Crystal & Space group & Case & Functional & Result & measured \\
\hline
TaNbN & Cm & uniaxial strain ε = +1.6% along [100] & DFT (r2SCAN) & lattice constant a 5.384 Å; lattice constant b 9.144 Å; lattice constant c 4.932 Å; density 11.81 g/cm³; mean distance to the nearest neighbour 2.153 Å; shortest distance from Ta to its first shell of neighbours 2.142 Å & - \\
ScFe$_6$Ge$_6$ & P6/mmm & spin-restricted & DFT (PBE) & lattice constant a 5.059 Å; lattice constant c 7.832 Å; density 7.803 g/cm³; mean distance to the nearest neighbour 2.463 Å & ScFe6Ge6 (HfFe6Ge6 type, P6/mmm): a = 5.069, c = 8.077 Å \\
BaBiO2Cl & Cmcm & +1% biaxial strain in the (001) plane & DFT (LDA) & lattice constant a 5.840 Å; lattice constant b 12.68 Å; lattice constant c 5.604 Å; density 6.624 g/cm³; mean distance to the nearest neighbour 2.474 Å; shortest distance from O to its first shell of neighbours 2.177 Å & BaBiO2Cl (Cmcm): a = 5.88, b = 12.945, c = 5.677 Å (single crystal, single-crystal X-ray diffraction, on the paper's own axes) \\
MnTiO$_3$-II & - & P = 2.5 GPa & DFT (PBEsol) & lattice constant a 5.130 Å; lattice constant c 13.64 Å; density 4.831 g/cm³; mean distance to the nearest neighbour 1.908 Å & MnTiO3 (II, R3c) at ambient pressure: a = 5.205, c = 13.699 Å (298 K); MnTiO3 (LiNbO3 structure (MnTiO3-II), R3c) at ambient pressure: density = 4.68 g/cm³ \\
zinc-blende InP & F$\bar{4}$3m & - & DFT (PBE) & lattice constant a 5.965 Å; density 4.563 g/cm³; mean distance to the nearest neighbour 2.583 Å & a = 5.87 Å (300 K), density = 4.79 g/cm³ (cubic) \\
TaRe$_2$S$_5$Se & - & two-dimensional crystal, uniaxial ΔL/L$_0$ = +2.4% along the in-plane direction orthogonal to a shortest lattice vector & DFT (PBE) & lattice constant a 3.194 Å; lattice constant b 17.40 Å; mean distance to the nearest neighbour 2.420 Å; height between the outermost atoms 3.237 Å; shortest distance from Se to its first shell of neighbours 2.538 Å; longest distance from Se to its first shell of neighbours 2.578 Å & - \\
Pt$_2$GeSi & P2$_1$/m & (010) in-plane biaxial strain of +1.5% & DFT (PBEsol) & lattice constant a 5.745 Å; lattice constant b 3.577 Å; lattice constant c 6.141 Å; density 12.92 g/cm³; mean distance to the nearest neighbour 2.454 Å; shortest distance from Si to its first shell of neighbours 2.421 Å & - \\
TaNb5N6 & P-6m2 & +2.4% biaxial strain in the (0001) plane & DFT (PBE) & lattice constant a 3.052 Å; lattice constant c 16.52 Å; density 9.090 g/cm³; mean distance to the nearest neighbour 2.233 Å; shortest distance from Ta to its first shell of neighbours 2.232 Å; longest distance from Ta to its first shell of neighbours 2.232 Å & - \\
tetragonal Ruddlesden-Popper Sr$_3$Hf$_2$O$_7$ & - & (001) in-plane biaxial strain of +0.8% & DFT (r2SCAN) & lattice constant a 4.141 Å; lattice constant c 20.81 Å; density 6.812 g/cm³; mean distance to the nearest neighbour 2.192 Å; shortest distance from Hf to its first shell of neighbours 2.060 Å; longest distance from Hf to its first shell of neighbours 2.076 Å & - \\
theta-Al2O3 & C2/m & - & DFT (PBEsol) & lattice constant a 11.83 Å; lattice constant b 2.923 Å; lattice constant c 5.641 Å; density 3.580 g/cm³; mean distance to the nearest neighbour 1.794 Å; β of the conventional cell 104.1 ° & a = 11.854, b = 2.904, c = 5.622 Å (neutron powder diffraction, on the paper's own axes), density = 3.56 g/cm³ (θ, 293 K) \\
Pt$_5$SSe$_5$Te$_4$ & P3m1 & (0001) in-plane biaxial strain of -3% & PBE+D3(BJ) & lattice constant a 3.760 Å; lattice constant c 25.52 Å; density 10.16 g/cm³; mean distance to the nearest neighbour 2.555 Å; shortest distance from Pt to its first shell of neighbours 2.475 Å; longest distance from Pt to its first shell of neighbours 2.634 Å & - \\
WCr$_3$O$_8$ & Pm & (001) in-plane biaxial strain of -1% & DFT (PBE) & lattice constant a 4.776 Å; lattice constant b 2.912 Å; lattice constant c 9.612 Å; density 5.813 g/cm³; mean distance to the nearest neighbour 1.902 Å; shortest distance from O to its first shell of neighbours 1.844 Å & - \\